Calculated properties

Within HSE06+D3, Li3NiCoMnO6 (C2) is found to have a unit cell dimension a of 4.901 Å, a b-axis lattice constant of 8.467 Å, a lattice parameter c of 4.930 Å and a β of 109.49 deg.
Within r2SCAN-L, Bi6Cu3S10I (Pnma) is found to have a calculated min. direct gap of 0.70 eV.
Within BLYP, CaFeO6Si2 (C2/c) is found to have a mean atomic volume of 11.8 Å³ per atom. Experimentally, it has a volume of 11.25 Å³/atom (diffraction).
Ba4Ga4Se12Sn (P-421c) was studied in revPBE+D3, where its formation energy per atom equals -1.19 eV/atom.
Within PBE, Al3H6KO14S2 (R-3m) is found to have a longitudinal velocity of sound of 6.31 km s⁻¹, a S-wave velocity VS of 3.97 km s⁻¹ and a ΘD of 589 K.
Within r2SCAN, LiH (Fm-3m) (remark: of the electrons alone, at long wavelengths) is found to have an index of refraction of 1.97 and a birefringence of 0.000. When it is measured, the refractive index is 1.9 (prism indices at 436-589 nm extrapolated to infinite wavelength).
Within HSE06, corrected for spin-orbit coupling, cubic Cl3CsPb (Pm-3m) is found to have a formation energy per atom of -1.55 eV/atom.
Within HSE06, RuSe2 (Pa-3) is found to have a formation energy per atom of -0.66 eV/atom. As measured, it has a formation enthalpy of -175.3 kJ/mol (298 K).
AsK3Nb2Se11 (Cc) (on the r2SCAN+rVV10 structure) was studied in G0W0 and the Bethe-Salpeter equation, for the lowest exciton, which may be dark or indirect, where its calculated opt. band gap equals 1.86 eV.
Within PBEsol, Br3In (C2/m) is found to have a formation energy per atom of -0.83 eV/atom. When it is measured, the formation enthalpy is -428.8 kJ/mol (at 298 K).
wolframite-type MgO4W was studied in rVV10, where its formation energy per atom equals -2.65 eV/atom. Experiment gives MgO4W (P2/c) a formation enthalpy of -2.495 eV/atom (298 K).
cubic AsB was studied in r2SCAN+rVV10, where its ω_max(Γ) with LO-TO splitting equals 704 1/cm and its zone-center LO phonon frequency equals 704 1/cm. As measured, it has a zone-centre LO phonon of 714 cm⁻¹ (zinc blende, Raman scattering).
antifluorite Be2B (Fm-3m) was studied in LAK, where its formation energy per atom equals 0.09 eV/atom. Experiment gives it a formation enthalpy of -16.7 kcal/mol (298 K).
B1 CHf was studied in PBEsol, at 300 K with vibrations, on the crystal relaxed again in that, where its mean atomic volume equals 12.3 Å³ per atom.
Cd2SnO4 (Pbam) was studied in revPBE+D3, where its unit cell dimension a equals 5.628 Å, its b-axis lattice constant equals 9.990 Å and its lattice parameter c equals 3.217 Å. Experimentally, it has a = 5.546, b = 9.888, c = 3.193 Å (diffraction, on the paper's own axes).
AsCuPbS3 (Pmn21) was studied in HSEsol, where its calculated band-gap energy equals 1.65 eV. Experiment gives it a band gap of 1.33 eV (295 K).